DFT results

* DyTi2Co2 [Fmmm]: PBEsol lattice constant a 5.777 Å, lattice constant b 5.786 Å, lattice constant c 9.735 Å, density 7.676 g/cm³, mean distance to the nearest neighbour 2.491 Å, mean distance from Dy to its 16 nearest neighbours 3.140 Å
* nickel palladium zinc arsenide NiPdZn2As2 [P-4m2], ε_[100] = -1.5%, uniaxial: PBEsol+DMFT largest lasting moment of a d shell in the paramagnet 0.038 μB, largest instantaneous moment of a d shell 0.949 μB, mass enhancement of the quasiparticles 1.102
* intermetallic BaZnGa [P-6m2]: SevenNet-l3i5 (machine-learned potential) shear modulus (Hill average) 12.15 GPa, Young's modulus (Hill average) 32.42 GPa, elastic constant C11 49.56 GPa, elastic constant C12 23.48 GPa, elastic constant C13 26.06 GPa, elastic constant C33 42.36 GPa
* Cs2GeP2 [Ibam]: r²SCAN+SOC volume 34.7 Å³ per atom
* ZrNb3C4 [Cmmm]: MACE-MPA-0 (machine-learned potential) volume 11.8 Å³ per atom
* intermetallic FePb2 [I4/mcm]: HSE06 computed band gap 0.00 eV
* pyrite-type lead(IV) oxide [Pa-3], +1.5% shear deformation between [110] and [001]: PBEsol lowest optical phonon at the zone centre (negative if imaginary) -37.16 cm⁻¹
* GaAl2As3 [Immm]: PET-OMAD-S (machine-learned potential) (remark: without LO-TO splitting) top optical phonon 229 cm⁻¹
* intermetallic TiMo7 [P4/mmm], -2% (001) biaxial strain: PBEsol volume 14.9 Å³ per atom
* rubidium potassium scandium chloride RbK2ScCl6 [R-3]: revM11 computed band gap 10.69 eV
* CLYC (cesium lithium yttrium chloride): DD-r²SCANH computed smallest direct gap 8.225 eV [measured: band gap 7.5 eV (estimate from optical spectroscopy)]
* Ta4C2PS [P-6m2], lattice parameters set to V4C2PS values: HSE06 computed band gap 0.00 eV
* In4NP3 [R3m], +2% biaxial strain in the (0001) plane: PET-OMAD-S (machine-learned potential) volume 23.4 Å³ per atom
* Pb6S5Se [C2/m]: r²SCAN50 computed band gap 2.64 eV
* SiC (carborundum) [Imm2], under biaxial strain of +3% in the (001) plane, other dimensions fixed: SCAN0 computed smallest direct gap 3.292 eV [measured: unstrained SiC (cubic, F-43m): smallest direct gap 6.0 eV (300 K)]
* MgZnGe2O6 [C2/c]: PBEsol static permittivity 10.3
* ZrNbCGa [P-3m1]: PBEsol (remark: without LO-TO splitting) top optical phonon 628 cm⁻¹
* calcium indium oxide Ca2In2O5 [I-42m]: MACE-MPA-0 (machine-learned potential) (remark: without LO-TO splitting) top optical phonon 606 cm⁻¹
* hafnium platinum sulfide HfPtS4 [P-3m1], -1% (0001) biaxial strain: r²SCAN+D3(BJ) volume 20.3 Å³ per atom
* intermetallic NbRuRhCu [Pmmm]: r²SCAN energy of formation -0.26 eV per atom
* YBaSe2F [P4/mmm], -3% (001) biaxial strain: QSGW computed band gap 3.08 eV
* intermetallic RhPt5 [C2/m], ε_[100] = +2.4%, uniaxial: HSEsol computed band gap 0.00 eV
* intermetallic SrCa2Ga3 [P4/mmm]: PBEsol volume 25.0 Å³ per atom
* magnesium gold fluoride MgAuF4 [P2_1/c]: MS1 density of states within about 0.4 eV of the Fermi level 0.270 states/eV per atom
* magnesium silver tin selenide MgAg2SnSe4 [I-42m], -0.5% (100) biaxial strain: SevenNet-l3i5+D3(BJ) (machine-learned potential) (remark: without LO-TO splitting) top optical phonon 278 cm⁻¹
* Sr2ScNbO6 [C2/m]: r²SCAN (remark: without LO-TO splitting) top optical phonon 819 cm⁻¹
* intermetallic CuAl [P6/mmm]: HSE06 density of states within about 0.2 eV of the Fermi level 0.260 states/eV per atom
* lead zinc sulfide PbZn3S4 [I-42m]: PBEsol mean electronic relative permittivity 6.901, long-wavelength refractive index (mean over directions) 2.627
* Mo2TaNbC4 [Pmm2]: vdW-DF3-opt1 volume 10.7 Å³ per atom
* AcMgSiBr [R-3m]: r²SCAN+D3(BJ) volume 30.5 Å³ per atom
* FeCaOS [P2_1], +2.4% (100) biaxial strain: r²SCAN highest zone-centre vibration of the computed cell 570.8 cm⁻¹, largest spin moment on one atom 3.195 μB, energy relative to the unstrained cell 8.365 meV/atom, mean in-plane stress, positive in tension 3.141 GPa
* MoMgSrBaO6 [F-43m], 20 GPa: PBEsol (remark: without LO-TO splitting) top optical phonon 908 cm⁻¹